DFT results

Q: What does r²SCAN give for hexagonal Ge$_{3}$MoN$_{3}$ (P-6m2)?
A: The crystallographic density D$_{x}$ is 6.06 g cm⁻³, the decomposition energy ΔE$_{d}$ (compound minus competing phases) is 113 meV/atom, the cohesive energy (E$_{coh}$) is 4.67 eV atom⁻¹ and the density of states at the Fermi level is 0.14 per eV per atom.

Task: estimate the r²SCAN result for triclinic Al$_{3}$C$_{2}$ (P-1) (without spin polarization).
Answer: volume per atom 12.1 Å^3/atom

Task: estimate the r2SCAN+rVV10 result for triclinic WNi$_{3}$P$_{4}$ (P-1).
Answer: volume per atom 13.1 Å^3/atom

Task: estimate the r²SCAN result for tetragonal BaTiP$_{2}$ (I-42d).
Answer: magnetic moment per atom 0.00 μ_B/atom

Q: What does r2SCAN+rVV10 give for orthorhombic Hf$_{3}$P$_{4}$ (Pnma)?
A: The magnetic moment per atom is 0.00 μ_B/atom.

Task: estimate the r2SCAN+rVV10 result for monoclinic ThZrSe$_{2}$S$_{2}$ (P2$_{1}$/m).
Answer: crystallographic density D$_{x}$ 5.76 g cm⁻³ and cohesive energy (E$_{coh}$) 5.79 eV atom⁻¹

Task: estimate the r2SCAN+U result for triclinic TiNb$_{2}$O$_{4}$ (P1).
Answer: enthalpy of formation -2.71 eV atom⁻¹

Task: estimate the r2SCAN+rVV10 result for orthorhombic ordered Ge$_{0.4}$Si$_{0.6}$Se (C222).
Answer: magnetic moment per atom 0.00 μ_B/atom

Task: estimate the r²SCAN result for trigonal Ti$_{4}$RuGe (P3m1).
Answer: volume per atom 15.4 Å^3/atom

Task: estimate the r2SCAN+rVV10 result for tetragonal La$_{2}$Ni$_{2}$Se$_{5}$ (P4$_{2}$/m).
Answer: volume per atom 24.1 Å^3/atom

Q: What does HSE06+D3 give for HgCd4Te5 (R3m)?
A: The volume per atom is 33.5 Å^3/atom.

Q: What does r²SCAN give for hexagonal Y$_{10}$NiAl$_{3}$ (P6$_{3}$/mmc) (remark: the magnetic order is undecided)?
A: The largest atom-resolved magnetic moment is 0.15 Bohr magnetons, the spontaneous magnetization is 0.07 T and the magnitude of the spin polarisation of the Fermi-level density of states is 9 %.

Task: estimate the r²SCAN result for tetragonal Rh$_{3}$PtAl$_{4}$(113) (P4/mmm).
Answer: surface energy σ 1.81 J/m2

Q: What does r²SCAN give for monoclinic LiYFe$_{2}$Zr$_{2}$N$_{6}$ (Cm)?
A: The enthalpy of formation is -1.11 eV atom⁻¹.

Task: estimate the r²SCAN result for orthorhombic MoMn$_{4}$Fe$_{3}$ (Fmmm).
Answer: G-modulus 58 GPa and Young's modulus (Y) 151 GPa

Q: What does r2SCAN+U give for CoO (Ama2)?
A: The volume per atom is 9.7 Å^3/atom.
As measured, CoO (Fm-3m) has a volume of 9.65 Å³/atom (diffraction).

Task: estimate the r2SCAN+U result for orthorhombic CaFeO$_{3}$.
Answer: G-modulus 88 GPa and Young's modulus (Y) 226 GPa

Task: estimate the r²SCAN result for LiTmTa5 (P4mm).
Answer: enthalpy of formation 0.13 eV atom⁻¹

Q: What does r2SCAN+U give for CoFe2In3GaO10 (R3m)?
A: The crystallographic density D$_{x}$ is 6.18 g cm⁻³ and the decomposition energy ΔE$_{d}$ (compound minus competing phases) is 18 meV/atom.

Q: What does r²SCAN give for Sc2MoO6 (Pbcn) (no spin)?
A: The crystallographic density D$_{x}$ is 4.53 g cm⁻³ and the cohesive energy (E$_{coh}$) is 6.48 eV atom⁻¹.

Task: estimate the r²SCAN result for triclinic W$_{4}$CrFePtCu (P-1) (remark: the magnetic order is undecided).
Answer: largest atom-resolved magnetic moment 3.13 Bohr magnetons, spontaneous magnetization 0.00 T, magnitude of the spin polarisation of the Fermi-level density of states 0.00 % and magnetic energy difference ΔE = E$_{other}$ − E$_{FM}$ (lowest-energy other order) -112 meV per magnetic atom

Task: estimate the r2SCAN+rVV10 result for trigonal Bi$_{2}$VTe$_{5}$ (P-3m1) (remark: the magnetic order is undecided).
Answer: largest atom-resolved magnetic moment 2.70 Bohr magnetons, spontaneous magnetization 0.14 T and magnetic energy difference ΔE = E$_{other}$ − E$_{FM}$ (lowest-energy other order) 0.0 meV per magnetic atom

Task: estimate the r2SCAN+rVV10 result for triclinic NiAgZnBi$_{2}$ (P1).
Answer: enthalpy of formation -0.04 eV atom⁻¹

Q: What does PBEsol give for hexagonal Sc$_{6}$CoSb$_{2}$ (P-62m)?
A: The G-modulus is 46 GPa and the Young's modulus (Y) is 116 GPa.

Q: What does r2SCAN+U give for triclinic ScCrF$_{5}$ (P-1)?
A: The volume per atom is 15.0 Å^3/atom.

Q: What does r2SCANh give for rhombohedral Zn$_{7}$Fe$_{2}$O$_{10}$ (R3m)?
A: The magnetic moment per atom is 0.00 μ_B/atom.

Q: What does r2SCAN+rVV10 give for tetragonal Rb$_{2}$SCl$_{4}$(100) (I4/mmm)?
A: The surface energy σ is 0.22 J/m2.

Task: estimate the r²SCAN result for the (11-1) facet of VOsNa2O6 (C2/m).
Answer: surface energy σ 1.00 J/m2

Task: estimate the G0W0 from HSE06 result for triclinic Fe$_{9}$O$_{10}$ (P-1).
Answer: G0W0/HSE06 lowest spin-allowed direct bandgap 1.67 eV, spin splitting of the conduction band edge (HSE06+G0W0) 0.91 eV, QP energy gap E$_{g}$ from HSE06-based G0W0 1.62 eV and VBM exchange splitting ΔE$_{ex}$ (G₀W₀/HSE06) 0.13 eV

Q: What does r²SCAN give for monoclinic Ba$_{2}$Y$_{2}$S$_{5}$ (P2/m)?
A: The calculated E$_{g}$ is 1.19 eV.

Task: estimate the r2SCAN+rVV10 result for tetragonal La$_{4}$NiSb$_{5}$ (P-4m2).
Answer: volume per atom 30.7 Å^3/atom

Q: What does r²SCAN give for tetragonal Fe$_{5}$Si$_{3}$ (I4/mcm) (without spin polarization)?
A: The crystallographic density D$_{x}$ is 7.16 g cm⁻³, the cohesive energy (E$_{coh}$) is 4.62 eV atom⁻¹ and the density of states at the Fermi level is 1.043 per eV per atom.
When Fe5Si3 (P63/mcm) is measured, the density is 6.474 g/cm³ (X-ray).